Computed values

AuRhO2 (P63/mmc) was studied in hybrid DFT (HSE06), where its computed smallest direct gap equals 2.648 eV.
Within DFT (PBEsol), HfTiZnCu (P4mm) is found to have an elastic constant C13 of 114.2 GPa, an elastic constant C33 of 154.1 GPa, an elastic constant C44 of 81.66 GPa, a Drude plasma energy (mean over directions) of 3.775 eV, a Drude plasma energy (in the basal plane) of 4.203 eV and a Drude plasma energy (along c) of 2.723 eV.
Within rev-vdW-DF2, ZrNiCuAl (F4̄3m) (remark: without LO-TO splitting) is found to have a highest zone-center phonon of 269 cm-1.
Within DSH, CuBS2 (I-42d) is found to have a computed band gap of 3.1 eV. When it is measured, the band gap is 3.61 eV (powder, UV-Vis diffuse reflectance).